Calculated properties

SrCaO2 (space group P4/mmm), at 2 GPa by rigid-ion Morse (force field) (remark: without LO-TO splitting) -> maximum zone-center phonon frequency (no LO-TO splitting) 509 cm⁻¹
TaBSe (space group No. 166) by HSE06+D3(BJ) (remark: without LO-TO splitting) -> maximum zone-center phonon frequency (no LO-TO splitting) 710 cm⁻¹
NbIrCo2 (space group No. 123) by N12 (remark: without LO-TO splitting) -> maximum zone-center phonon frequency (no LO-TO splitting) 233 cm⁻¹
Sb2S2Se (space group No. 166) by SevenNet-0+D3(BJ) (machine-learned potential) (remark: without LO-TO splitting) -> maximum zone-center phonon frequency (no LO-TO splitting) 290 cm⁻¹
CuCd2GaS4 (space group No. 82) by r2SCAN meta-GGA (remark: without LO-TO splitting) -> maximum zone-center phonon frequency (no LO-TO splitting) 344 cm⁻¹
SBr (space group No. 41), external pressure of 2 GPa by DFT-LDA (remark: doubtful: it relaxed to a cell whose proportions differ from the given one's by over 8%; without LO-TO splitting) -> maximum zone-center phonon frequency (no LO-TO splitting) 555 cm⁻¹
KNaLiVTe4 (space group No. 82) by PET-MAD-S 1.6+D3(BJ) (machine-learned potential) (remark: without LO-TO splitting) -> maximum zone-center phonon frequency (no LO-TO splitting) 322 cm⁻¹
Ba3Mg2As4 (space group No. 12), external pressure of 1.5 GPa by PET-OMAD-S+D3(BJ) (machine-learned potential) (remark: without LO-TO splitting) -> maximum zone-center phonon frequency (no LO-TO splitting) 282 cm⁻¹
Ir4As4TeSe3 (space group R3) by PET-OMAD-S (machine-learned potential) (remark: without LO-TO splitting) -> maximum zone-center phonon frequency (no LO-TO splitting) 267 cm⁻¹
Cu2Si (space group No. 225) by PET-OMat-S (machine-learned potential) (remark: without LO-TO splitting) -> maximum zone-center phonon frequency (no LO-TO splitting) 324 cm⁻¹
Pb5C3Ge2 (space group I-4m2) by r2SCAN meta-GGA (remark: without LO-TO splitting) -> maximum zone-center phonon frequency (no LO-TO splitting) 465 cm⁻¹
ordered Ba0.5Sr0.5SnTe2 (space group No. 10) by GGA-PBEsol (remark: without LO-TO splitting) -> maximum zone-center phonon frequency (no LO-TO splitting) 129 cm⁻¹
NbTiMo4 (space group No. 156) by GGA-PBEsol (remark: without LO-TO splitting) -> maximum zone-center phonon frequency (no LO-TO splitting) 293 cm⁻¹
VS2IBr (space group P-1), on the lattice of NbS2IBr by MACE-MPA-0+D3(BJ) (machine-learned potential) (remark: without LO-TO splitting) -> maximum zone-center phonon frequency (no LO-TO splitting) 556 cm⁻¹
ScNb2Mn3 (space group P4/mmm) by MACE-MPA-0 (machine-learned potential) (remark: without LO-TO splitting) -> maximum zone-center phonon frequency (no LO-TO splitting) 231 cm⁻¹
Ga2AlP3 (space group No. 21) by r2SCAN meta-GGA (remark: without LO-TO splitting) -> maximum zone-center phonon frequency (no LO-TO splitting) 451 cm⁻¹
SrRu2O6 (space group P-31m), +0.75% shear strain between [1-100] and [0001] by PET-OMAD-S (machine-learned potential) (remark: without LO-TO splitting) -> maximum zone-center phonon frequency (no LO-TO splitting) 719 cm⁻¹; vs lab value: unstrained SrRu2O6 (layered hexagonal, Ru honeycomb, P-31m): highest zone-centre phonon 632.5 cm⁻¹ (powder, 300 K, polarized Raman)
BaPd2P2 (space group I4/mmm) by GGA-PBEsol (remark: without LO-TO splitting) -> maximum zone-center phonon frequency (no LO-TO splitting) 275 cm⁻¹
HfZr2PtS8 (space group No. 12) by GGA-PBEsol (remark: without LO-TO splitting) -> maximum zone-center phonon frequency (no LO-TO splitting) 330 cm⁻¹
IrSnTe (space group No. 14), constrained to the IrSnSe lattice by GGA-PBEsol (remark: without LO-TO splitting) -> maximum zone-center phonon frequency (no LO-TO splitting) 267 cm⁻¹
TiSnS2Se2 (space group Pm) by rVV10 (remark: without LO-TO splitting) -> maximum zone-center phonon frequency (no LO-TO splitting) 321 cm⁻¹
CaHfSb2 (space group No. 160), constrained to the CaTiSb2 lattice by HSE06 hybrid DFT (remark: without LO-TO splitting) -> maximum zone-center phonon frequency (no LO-TO splitting) 220 cm⁻¹
NbNiCuAl (space group No. 216) by GGA-PBEsol (remark: without LO-TO splitting) -> maximum zone-center phonon frequency (no LO-TO splitting) 289 cm⁻¹
ZnO (space group No. 156), +2.4% (0001) biaxial strain, out-of-plane dimension fixed by PET-OMat-S (machine-learned potential) (remark: without LO-TO splitting) -> maximum zone-center phonon frequency (no LO-TO splitting) 494 cm⁻¹; vs lab value: unstrained ZnO (P63mc): highest zone-centre phonon 551.7 cm⁻¹ (single crystal, 10 K, inelastic neutron scattering)